Within DFT (r2SCAN), Ca2Pt (space group Fm-3m) is found to have a formation energy of -0.8 eV atom⁻¹.

MnAu4CuGa2 (space group P4/mmm) (on the lattice of MnRh4CuGa2) was studied in DFT (PBEsol) (remark: doubtful), where its MCA energy (positive for easy-axis anisotropy) equals 0.183 meV atom⁻¹ and its MAE per unit volume (positive for easy-axis anisotropy) equals 2.241 MJ/m³.

Within MACE-MPA-0+D3(BJ) (machine-learned potential), C20H17N3O3 (space group P1) is found to have an atomic volume of 10 A^3/atom. Experimentally, it has a volume of 10.45 Å³/atom (293 K, diffraction).

Within rSCAN, Al2SbBi (space group P-4m2) (on the lattice of Ga2SbBi) is found to have a theoretical E_g of 1.1 eV.

Ti3C2N (space group Immm) was studied in AM05, where its D(E) averaged from about 0.2 eV below to about 0.2 eV above E_F equals 0.265 states/eV per atom.

HgAlN3O6 (space group R3) was studied in hybrid DFT (HSE06), where its density equals 2.484 g/cm^3, its nearest-neighbor distance averaged over all atoms equals 1.406 Å, its a-axis lattice constant equals 7.664 Å, its unit-cell parameter c equals 14.41 Å and its average Al-site bond length (6 nearest neighbors) equals 2.194 Å.

NbWSe2Te2 (space group P3m1) (+1% biaxial strain in the (0001) plane) was studied in DFT-LDA, where its theoretical E_g equals 0.0 eV.

Sr3CdO4 (space group Pm-3m) was studied in TM, where its theoretical minimum vertical band gap equals 0.760 eV.

TiV3C3 (space group R3m) (-1.5% biaxial strain in the (0001) plane) was studied in DFT (r2SCAN), where its atomic volume equals 10 A^3/atom.

W2Mo2P5As3 (space group Cm) was studied in PET-OMAD-S (machine-learned potential), where its formation energy equals -0.4 eV atom⁻¹.

Within r2SCAN+D3(BJ), Sc4Bi3S (space group Cmmm) is found to have a formation energy of -1.1 eV atom⁻¹.

Within DD-r2SCANH, KGeP (space group R3m) is found to have a theoretical minimum vertical band gap of 2.000 eV.

UFeSe3 (space group Cmcm) was studied in hybrid DFT (HSE06), where its magnetic moment per atom equals 0.8 μB per atom.

Hf3Ti2In3 (space group Immm) was studied in PET-MAD-S 1.6 (machine-learned potential) (remark: without LO-TO splitting), where its top zone-centre optical mode equals 225 cm^-1.

Within DFT (r2SCAN), ZnTiCl6 (space group R-3) is found to have a density of 3.091 g/cm^3, a nearest-neighbor distance averaged over all atoms of 2.366 Å, an a-axis lattice constant of 6.071 Å, a unit-cell parameter c of 16.46 Å and an average Cl-site bond length (2 nearest neighbors) of 2.407 Å.

Within DFT-LDA, NbIr3 (space group P63/mmc) is found to have a formation energy of -0.7 eV atom⁻¹.